We ran r2SCAN meta-GGA on rhombohedral GaLaO$_3$ and found that its atomic volume is 11.8 Å^3/atom. When it is measured, the volume is 11.91 Å³/atom (diffraction). When SnS (P6$_3$mc, #186) is calculated with r2SCAN+rVV10 (remark: doubtful: it relaxed to a cell whose proportions differ from the given one's by over 8%), the atomic volume is 27.0 Å^3/atom. Experimentally, SnS (Pnma) has a volume of 24.31 Å³/atom (diffraction). When Ir$_5$Rh$_5$Ni$_2$B$_3$ (Pmma, #51) is calculated with DFT (PBE), the atomic volume is 12.3 Å^3/atom. When TiSi$_2$O$_6$ (C222, #21) (ordering with P2 symmetry, 33% of pairs unlike) is calculated with PBE+U, the atomic volume is 16.0 Å^3/atom. We ran PBE+D3(BJ) on Janus SnSSe (P3m1) and found that its atomic volume is 24.1 Å^3/atom. We ran GFN1-xTB (tight binding) on Sn3Ge8Si3 (Cm) (+1.5% uniaxial strain along [001]) and found that its atomic volume is 25.3 Å^3/atom. When Zn$_2$SeTe (P3m1, #156) (+0.75% biaxial strain parallel to (11$\bar{2}$0)) is calculated with DFT (PBE), the atomic volume is 26.8 Å^3/atom. When PbSi$_3$CGe$_3$ (Pmm2, #25) is calculated with DFT (PBEsol), the atomic volume is 19.4 Å^3/atom. We ran r2SCAN meta-GGA on SnZrO3 (Pm-3m) (started as Pmmm) and found that its atomic volume is 14.3 Å^3/atom. When AuGa$_3$ (Amm2, #38) is calculated with PET-OMat-S (machine-learned potential), the atomic volume is 18.9 Å^3/atom. We ran DFT (PBEsol) on Sn9Si3O16 (C222) (-1.5% biaxial strain in the (001) plane) and found that its atomic volume is 13.9 Å^3/atom. When Ti$_2$Si$_3$C$_5$ (P3m1, #156) (ε_[0001] = +1%, uniaxial) is calculated with DFT (PBEsol), the atomic volume is 11.4 Å^3/atom.